Simulation summary

[r²SCAN] AlC3Ti2W2 (P6_3/mmc): formation energy from the elements = -0.6 eV per atom
[r²SCAN] NiAl2O4 (Imma), (001) surface: ionization potential (IP) = 8.2 eV
[r²SCAN] cubic pyrochlore calcium pyrotantalate: high-frequency dielectric constant = 4.48, lowest optical phonon frequency ω_opt(Γ) = 53 cm⁻¹, frequency of the highest optical mode at the Γ point (LO–TO splitting included) = 910 cm⁻¹
[r²SCAN] Ti6TaSnO (Pmn21), (103) surface: surface formation energy = 2.0 J m⁻²
[r²SCAN] Sc4Mg3Si2 (P2/m): G-modulus = 37 GPa, E-modulus = 93 GPa
[learned potential, on a structure that it relaxed and DFT didn't] CoMn3MoN5 (P63mc), (11-20) surface: MLIP adsorption energy of H (MLIP-relaxed structure, no DFT relaxation) = -0.95 eV
[r2SCAN+rVV10] Ta3WNS (P4mm): magnetization M = 0.0 μ_B/atom
[r2SCAN+rVV10] Ga2N4SnZn (Pmn2_1), (110) face: surface formation energy = 1.8 J m⁻²
[r2SCAN+rVV10] Bi2K6O (C2/c), (11-1) face: surface formation energy = 0.3 J m⁻²
[r²SCAN] Ir2Os3Si4Zn (R-3m): formation energy from the elements = -0.4 eV per atom
[a search for surface states (r2SCAN)] ordered Mg0.8Cd0.2O (I4/m) (remark: may differ on a face or cut of like energy): calculated energy range of the band gap covered by surface states = 0.52 eV, calculated intrusion of filled surface bands into the bulk gap = 0.00 eV, calculated intrusion of empty surface bands into the bulk gap = 0.52 eV
[r2SCAN+rVV10] BaGa4La3 (Pmmm): cell volume per atom = 30 Å3/atom
[DD-RSH-CAM with spin-orbit coupling] Ca3WO6 (R-3): calculated band gap = 6.4 eV [experiment: Ca3WO6 (P21/c): band gap 3.6 eV (powder, diffuse reflectance)]
[r2SCAN+D4] TiTe3 (titanium tritelluride) (P2_1/m), (101) face: surface formation energy = 0.2 J m⁻²
[LDA] GaNi16Si31 (I-43m): cell volume per atom = 13 Å3/atom
[HSE06] ordered Ga0.5Al1.5O3 (Cm): magnetization M = 0.0 μ_B/atom